ZnSiN2 (zinc silicon nitride) (space group R-3m), (0001)-plane biaxial strain: +1.6%, cell clamped out of plane | mBJ | computed lowest direct band-gap energy E_dir: 3.839 eV
wurtzite BeO (space group P63mc) | GW (G0W0@PBE) | computed lowest direct band-gap energy E_dir: 10.48 eV [observed: band gap 10.6 eV]
NaCl-type potassium iodide | PBEsol | computed lowest direct band-gap energy E_dir: 3.860 eV [observed: band gap 6.0 eV (rocksalt)]
KICl2 (potassium iododichloride) (space group R-3m) | PBEsol0 | computed lowest direct band-gap energy E_dir: 4.126 eV
low quartz (silicon(IV) oxide), +1.5% biaxial strain parallel to (0001) | PBE | computed lowest direct band-gap energy E_dir: 6.080 eV [observed: unstrained SiO2 (P42/mnm): optical gap 8.75 eV (single crystal, 290 K, optical absorption threshold)]
cubic perovskite CsHgF3 (space group Pm-3m) | mBJ | computed lowest direct band-gap energy E_dir: 5.192 eV
cubic gallium monophosphide, +1.5% biaxial strain parallel to (001) | PBEsol0 | computed lowest direct band-gap energy E_dir: 3.220 eV [observed: unstrained GaP (F-43m): smallest direct gap 2.77 eV (298 K, spectroscopic ellipsometry)]
wurtzite zinc monoxide, pressure: 2 GPa | HSE06@PBE | computed lowest direct band-gap energy E_dir: 2.599 eV [observed: ZnO (P63mc) at ambient pressure: band gap 3.37 eV (300 K)]
zincblende boron monoarsenide, +3% biaxial strain parallel to (001) | GW (G0W0@PBE) | computed lowest direct band-gap energy E_dir: 3.567 eV [observed: unstrained BAs (F-43m): smallest direct gap 4.12 eV (298 K, ellipsometry)]
zincblende boron monophosphide (space group F-43m), uniaxially strained by +1% along [111] | PBEsol | computed lowest direct band-gap energy E_dir: 3.208 eV [observed: BP (F-43m): smallest direct gap 4.25 eV (film, photo- and electroreflectance)]
B2NP (space group P3m1), +2.4% uniaxial strain along [1-100], other dimensions held | GW (G0W0@PBE) | computed lowest direct band-gap energy E_dir: 1.632 eV
6H-SiC (space group P63mc), +1.6% uniaxial strain along [0001], other dimensions held | LDA | computed lowest direct band-gap energy E_dir: 3.058 eV [observed: unstrained SiC (cubic, F-43m): smallest direct gap 6.0 eV (300 K)]
Al2PSb (space group P3m1), at 0.5 GPa | PBE | computed lowest direct band-gap energy E_dir: 0.238 eV
Al2PAs (space group P3m1) | GLLB-SC | computed lowest direct band-gap energy E_dir: 3.336 eV
cubic K3Bi (space group Fm-3m) | GW (G0W0@PBEsol) | computed lowest direct band-gap energy E_dir: 0.662 eV
antifluorite dilithium oxide | GW (G0W0@LDA) | computed lowest direct band-gap energy E_dir: 8.201 eV
wurtzite cadmium monosulfide | GW (G0W0@PBEsol) | computed lowest direct band-gap energy E_dir: 1.984 eV [observed: band gap 2.4 eV (bulk)]
rocksalt strontium monosulfide (space group Fm-3m) | PBE | computed lowest direct band-gap energy E_dir: 3.016 eV [observed: smallest direct gap 4.83 eV (NaCl structure, 2 K, at X)]
cubic aluminium antimonide, pressure: 4 GPa | PBEsol+D3 | computed lowest direct band-gap energy E_dir: 2.169 eV [observed: AlSb (F-43m): smallest direct gap 2.22 eV (single crystal, 300 K, p-type, electroreflectance)]
TlYS2 (space group R-3m), on the lattice of KYS2 | PBE | computed lowest direct band-gap energy E_dir: 2.261 eV
antiperovskite Ca3NBi (space group Pm-3m) | PBE | computed lowest direct band-gap energy E_dir: 0.398 eV
Na2Te (disodium telluride) (space group Fm-3m), uniaxially strained by -1% along [001] | r2SCAN | computed lowest direct band-gap energy E_dir: 2.697 eV
Zn2SSe (space group P-4m2), +4.5% biaxial strain parallel to (001) | GW (G0W0@PBE) | computed lowest direct band-gap energy E_dir: 2.347 eV
wurtzite aluminium nitride (space group P6_3mc) | r2SCAN | computed lowest direct band-gap energy E_dir: 4.933 eV [observed: band gap 6.2 eV (2H, 300 K)]
ZnGeN2 (zinc germanium dinitride) (space group R-3m), -1.2% biaxial strain parallel to (0001) | mBJ | computed lowest direct band-gap energy E_dir: 2.622 eV [observed: unstrained ZnGeN2 (orthorhombic, Pna21): band gap 3.3 eV (direct)]
TlI (space group Cmcm) | revPBE | computed lowest direct band-gap energy E_dir: 2.426 eV [observed: band gap 2.79 eV]
BN (boron nitride) (space group P-6m2) | HSE06 | computed lowest direct band-gap energy E_dir: 5.842 eV [observed: BN (hexagonal (layered), P63/mmc): smallest direct gap 6.42 eV (film, 300 K, photocurrent excitation spectroscopy)]
TiSi2C3 (space group I-4m2) | HSE06 | computed lowest direct band-gap energy E_dir: 1.702 eV
GeSi2 (space group P3m1) | GW (G0W0@PBE) | computed lowest direct band-gap energy E_dir: 1.770 eV
fluorite calcium difluoride, uniaxially strained by +1% along [001] | r2SCAN | computed lowest direct band-gap energy E_dir: 8.253 eV [observed: unstrained CaF2 (Fm-3m): smallest direct gap 12.1 eV (far-UV reflectance)]
ZnCdSe2 (space group P-4m2) | WC | computed lowest direct band-gap energy E_dir: 0.682 eV [observed: ZnCdSe2 (alloy, F-43m): band gap 2.1 eV (experimental value quoted from Adachi's 2009 compilation)]
antifluorite dipotassium telluride, (001)-plane biaxial strain: +2%, cell clamped out of plane | HSE06 | computed lowest direct band-gap energy E_dir: 2.835 eV